According to r²SCAN+D4, rhodochrosite (manganous carbonate) has an isotropic modulus of rigidity of 47.8 GPa, a Young's modulus of a randomly oriented polycrystal of 126 GPa, an effective isotropic Poisson ratio of 0.314, a second-order elastic constant C11 of 220 GPa, a second-order elastic constant C12 of 93.7 GPa and a second-order elastic constant C13 of 75.8 GPa. As measured, it has a C11 of 224 GPa (Brillouin scattering), a C12 of 93 GPa (Brillouin scattering) and a C13 of 76 GPa (Brillouin scattering).

At the DFT (r2SCAN) level, SrMgF4 (strontium magnesium tetrafluoride) [P2_1] shows an a-axis length of 7.473 Å, a b-axis lattice constant of 16.888 Å, a lattice constant c of 7.801 Å and an angle between the a and c axes of 105.00 deg.

According to HSE06+D3, lacunar spinel AlV4S8 [F-43m] has a net magnetization of 0.5 Bohr magnetons per atom.

At the LAK level, orthorhombic CuFe2S3 shows an isotropic modulus of rigidity of 25.2 GPa, a Young's modulus of a randomly oriented polycrystal of 67.1 GPa, an effective isotropic Poisson ratio of 0.331, a second-order elastic constant C11 of 112 GPa, a second-order elastic constant C12 of 41.9 GPa and a second-order elastic constant C13 of 47.9 GPa.

At the DFT-PBE level, CsSnI3 [Pnma] (remark: it relaxed far from the starting structure) shows a b-axis lattice constant of 12.516 Å and a lattice constant c of 8.682 Å. As measured, it has a = 10.35, b = 4.763, c = 17.684 Å (300 K, diffraction, on the paper's own axes).

According to PBE0, Lu5Ge3 [P6_3/mcm] has an a-axis length of 8.292 Å and a lattice constant c of 6.226 Å. In the lab, Lu5Ge3 (P63/mcm) shows a = 8.24, c = 6.17 Å (hexagonal).

At the rVV10 level, BaV2O5(SeO3) [Pnma] shows an a-axis length of 13.940 Å, a b-axis lattice constant of 5.445 Å and a lattice constant c of 9.037 Å. As measured, it has a = 13.929, b = 5.379, c = 8.985 Å (296 K, diffraction, on the paper's own axes).

At the r²SCAN0 level, RbBa2P5O15 [Pc] shows an a-axis length of 8.677 Å, a b-axis lattice constant of 7.307 Å, a lattice constant c of 13.899 Å and an angle between the a and c axes of 128.45 deg.

At the DFT-PBEsol level, TlAgSe2 [P-31m] shows a V/N of 27 Å³/atom. As measured, it has a volume of 28.01 Å³/atom (diffraction).

According to hybrid DFT (HSE06), Li2WO4 [R-3] has a theoretical minimum vertical gap between the valence and conduction bands of 6.95 eV.

According to HSE06+D3, siderite (iron(II) carbonate) [R-3c] (remark: D3 may have made this false) has a static dielectric constant κ of 8. Experimentally, it has a static permittivity of 6.78 (siderite, natural mineral).

According to DFT-PBE, ZrCl3 [P63/mcm] has a V/N of 35 Å³/atom. Measurements on ZrCl3 (C2/m) find a volume of 40.84 Å³/atom (diffraction).

According to DFT (LDA), spinel zinc chromite has a V/N of 10 Å³/atom. As measured, it has a volume of 10.32 Å³/atom (298 K, diffraction).

According to OFR2, ottemannite Sn2S3 [Pnma] has an a-axis length of 8.979 Å, a b-axis lattice constant of 3.754 Å and a lattice constant c of 14.048 Å. Experimentally, it has a = 8.878, b = 3.751, c = 14.02 Å (diffraction, on the paper's own axes).

According to r²SCAN+rVV10, YAG (yttrium aluminium garnet) [Ia-3d] has an a-axis length of 11.984 Å. As measured, it has a = 12 Å (cubic).

At the r²SCANh level, OsO4 [C2/c] shows a theoretical VBM–CBM gap of 4.6 eV.

According to B3LYP, spinel cadmium iron oxide has an E_form of -1.6 eV/atom. As measured, it has a formation enthalpy of -1065 kJ/mol (298 K).

According to RPBE, beta-sodium disulphide has an a-axis length of 4.599 Å and a lattice constant c of 10.586 Å. Measurements on it find a = 4.494, c = 10.228 Å (β, Li2O2 type, X-ray diffraction).

At the DFT (r2SCAN) level, helvite (Be3Mn4Si3O12S) (remark: in its own antiferromagnetic order) shows a net magnetization of 0.0 Bohr magnetons per atom.

At the PBE+D3 level, tetragonal CeC2 [I4/mmm] shows a net magnetization of 0.0 Bohr magnetons per atom.

At the rev-vdW-DF2, Reuss's bound, as under hydrostatic pressure level, trippkeite (copper(II) metaarsenite) shows a compression modulus of 28 GPa.

At the rev-vdW-DF2 level, Bi2Mo3O12 (dibismuth trimolybdenum dodecaoxide) [P2_1/c] shows a V/N of 14 Å³/atom. Experimentally, it has a volume of 13.99 Å³/atom (diffraction).

At the DFT-PBE level, orthorhombic copper cadmium germanium sulfide shows a V/N of 20 Å³/atom. When Cu2CdGeS4 (Pmn21) is measured, the volume is 19.85 Å³/atom (diffraction).

According to r²SCAN+D4, Heusler Pd2HfIn has a net magnetization of 0.0 Bohr magnetons per atom.